Calculated properties

MoIrCuAl<sub>6</sub> [I4mm, no. 107] by GGA-PBEsol -> electronic DOS in a window of about ±0.2 eV centered on the Fermi energy 0.405 states/eV per atom
Pd<sub>3</sub>Ni<sub>3</sub>GeSi<sub>2</sub> [P-6, no. 174], (0001) biaxial strain, ε = -1% by GGA-PBEsol -> computed band-gap energy 0.00 eV
SbAuS<sub>3</sub> [R3c, no. 161], at p = 0.5 GPa by GGA-PBEsol -> a 6.703 Å, lattice parameter c 17.18 Å, D<sub>calc</sub> 6.182 g/cm3, average nearest-neighbor distance 2.510 Å, mean distance between the gold site and the 6 closest atoms 2.493 Å
MoV<sub>2</sub>NbC<sub>4</sub> [Pmm2, no. 25], at p = 5 GPa by r²SCAN -> average volume per atom 10.0 Å3/atom
tetragonal rutile SnO<sub>2</sub>, uniaxially strained by +3% along [001], zero transverse strain by HSE06@PBE -> computed band-gap energy 2.28 eV [measured: SnO2 (P42/mnm): band gap 3.5 eV (n-type electrode)]
KSrH<sub>3</sub> [Pm-3m, no. 221] by PET-OMat-S (machine-learned potential) -> average volume per atom 19.7 Å3/atom
RuNiAl<sub>2</sub> [P4/mmm, no. 123] by DFT-LDA -> average volume per atom 12.2 Å3/atom
Ga<sub>2</sub>SeS [P-6m2, no. 187], uniaxially strained by -2.4% along [11-20], zero transverse strain by PBE+D3(BJ) -> ΔE vs. the undeformed cell 4.805 meV/atom, uniaxial stress (tension positive) -2.619 GPa
YLuAl2O6 [P-3m1], +3.6% uniaxial strain along [0001] by r²SCAN -> mean ε<sub>trans</sub> -1.298 %
Cs<sub>2</sub>RbF<sub>3</sub> [I4/mmm, no. 139], (110) biaxial strain, ε = +2.4% by GGA-PBE -> a 4.273 Å, lattice parameter c 18.43 Å, D<sub>calc</sub> 4.033 g/cm3, average nearest-neighbor distance 2.943 Å, shortest center-to-vertex distance in the Rb coordination polyhedron 2.920 Å, longest Rb bond length in the first coordination shell 3.078 Å
ZrTaSi<sub>2</sub> [Pmc2<sub>1</sub>, no. 26] by GGA-PBE -> electronic DOS in a window of about ±0.2 eV centered on the Fermi energy 0.439 states/eV per atom
Ta2NbCo8Al [P3m1] by GGA-PBE -> net magnetization 0.25 μB/atom
KTiOSe [Pmm2], -1.5% biaxial strain in the (100) plane by GGA-PBEsol -> a 3.517 Å, lattice constant b 4.183 Å, lattice parameter c 6.140 Å, D<sub>calc</sub> 3.344 g/cm3, average nearest-neighbor distance 2.223 Å, shortest center-to-vertex distance in the O coordination polyhedron 1.914 Å
SiC<sub>7</sub> [P-43m, no. 215] by HSE -> computed band-gap energy 3.75 eV
LiBiZr<sub>2</sub>S<sub>6</sub> [Pmm2, no. 25] by GGA-PBEsol -> CBM effective mass 0.56 m₀
CaMnCoP<sub>2</sub> [I-4m2, no. 119] by GGA-PBEsol -> electronic DOS in a window of about ±0.2 eV centered on the Fermi energy 0.443 states/eV per atom
InGaSSe, two-dimensional structure, under an in-plane biaxial strain of +3% by PET-OMat-S+D3(BJ) (machine-learned potential) -> lowest zone-center optical phonon frequency (negative if imaginary) 46.66 cm^-1
MgZn<sub>3</sub>O<sub>4</sub> [Cm, no. 8], +1.8% shear, axes [010] and [100] by DFT-LDA -> ΔE vs. the undeformed cell 0.437 meV/atom, shearing stress (τ) 0.703 GPa
o-LiMnO<sub>2</sub>, (010) biaxial strain, ε = +0.5% by r²SCAN -> a 2.812 Å, lattice constant b 4.534 Å, lattice parameter c 5.738 Å, D<sub>calc</sub> 4.261 g/cm3, average nearest-neighbor distance 1.951 Å, shortest center-to-vertex distance in the O coordination polyhedron 1.904 Å [measured: LiMnO2 (Pmmn): a = 2.806, b = 4.576, c = 5.749 Å (diffraction, on the paper's own axes); unstrained LiMnO2 (orthorhombic, Pmmn): density 4.2 g/cm³]
Nb<sub>4</sub>CN<sub>3</sub> [P3m1, no. 156], P3m1 ordered phase, 12% dissimilar pairs by r2SCAN+D3(BJ)-ATM -> formation energy -1.02 eV atom⁻¹
TiNbRu<sub>4</sub>Al<sub>2</sub> [R-3m, no. 166] by GGA-PBE -> electronic DOS in a window of about ±0.2 eV centered on the Fermi energy 0.563 states/eV per atom, G<sub>VRH</sub> 101.8 GPa, VRH-averaged elastic modulus E 264.6 GPa, single-crystal elastic constant C11 355.1 GPa, single-crystal elastic constant C12 152.0 GPa, single-crystal elastic constant C13 151.3 GPa
NbNiAl<sub>2</sub> [I-4m2, no. 119], +1% uniaxial deformation along [100] by revTPSS -> average volume per atom 14.5 Å3/atom
Pb<sub>2</sub>FeV<sub>2</sub>O<sub>8</sub> [P2<sub>1</sub>/m, no. 11] by PBE+U -> a 7.568 Å, lattice constant b 6.481 Å, lattice parameter c 9.077 Å, conventional unit-cell parameter β 112.6 °
GeZn3O4 [P3m1] by DFT-LDA (remark: doubtful: it includes the strain energy of another functional's geometry) -> formation energy -1.47 eV atom⁻¹
Pb<sub>5</sub>Ge<sub>3</sub>O<sub>8</sub> [Cm, no. 8], (010) biaxial strain, ε = -2% by HSE06@PBE -> computed lowest direct band-gap energy E<sub>dir</sub> 1.708 eV
KLaNb<sub>2</sub>O<sub>6</sub> [P4/mmm, no. 123] by r2SCAN+SOC -> electronic DOS in a window of about ±0.2 eV centered on the Fermi energy 0.287 states/eV per atom
CdZnSeTe [R3m, no. 160] by HSE06+D3(BJ)-ATM -> computed lowest direct band-gap energy E<sub>dir</sub> 1.539 eV
L12 Ni3Fe [Pm-3m], at 2.5 GPa by r²SCAN -> computed band-gap energy 0.00 eV
TaAs [I4<sub>1</sub>md, no. 109] by PET-MAD-S 1.6 (machine-learned potential) -> B<sub>0</sub> 151 GPa
AuBr [Fm-3m, no. 225] by MACE-MPA-0 (machine-learned potential) -> average volume per atom 24.8 Å3/atom [measured: AuBr (I41/amd): volume 27.85 Å³/atom (diffraction)]
Cu<sub>2</sub>ZnSnS<sub>3</sub>Se [P1, no. 1], +2.4% uniaxial deformation along [010] by PBE0 -> computed band-gap energy 1.84 eV
GeS [R3m, no. 160] by PET-OMat-S (machine-learned potential) -> lowest zone-center optical phonon frequency (negative if imaginary) 138.4 cm^-1